First-principles data

crystal	symmetry	experiment	theory	longitudinal sound speed c_l [km/s]	transverse sound velocity [km/s]	Debye characteristic temperature [K]
Ni3TeO6	R3	-	r2SCAN+U	6.84	3.69	561
rock-salt NaCl	-	longitudinal speed of sound 4.51 km/s (halite), transverse speed of sound 2630 m/s (halite), Debye temperature 278 K (NaCl type, 298 K, diffraction, X-ray Debye-Waller factors)	revPBE	4.29	2.51	284
Mo	Im-3m	longitudinal speed of sound 6.3 km/s, transverse speed of sound 3505 m/s (293 K), Debye temperature 460 K (calorimetric, natural isotopic composition)	optB86b-vdW	6.50	3.45	458
Pb	Fm-3m	longitudinal speed of sound 2.16 km/s (polycrystal, 295 K), transverse speed of sound 700 m/s (rolled), Debye temperature 85 K	rVV10	2.30	1.03	107
PrNi5	P6/mmm	Debye temperature 230 K (hexagonal)	vdW-DF-cx	5.31	2.79	388
L12 TiRh3	-	Debye temperature 526 K (calorimetric)	r2SCAN+D4	6.49	3.66	501
NaBrO3	P213	longitudinal speed of sound 3.954 km/s (cubic, single crystal, 298 K, Hill average of single-crystal constants, adiabatic, ultrasonic pulse), transverse speed of sound 2.235 km/s (cubic, single crystal, 298 K, Hill average of single-crystal constants, adiabatic, ultrasonic pulse), Debye temperature 300 K (300 K, from elastic constants, Hill average from single-crystal elastic constants, ultrasonic pulse)	r2SCAN+D4	4.22	2.40	324
KTaO3	Pm-3m	Debye temperature 594 K (cubic perovskite, from elastic constants)	optB88-vdW	7.28	4.29	598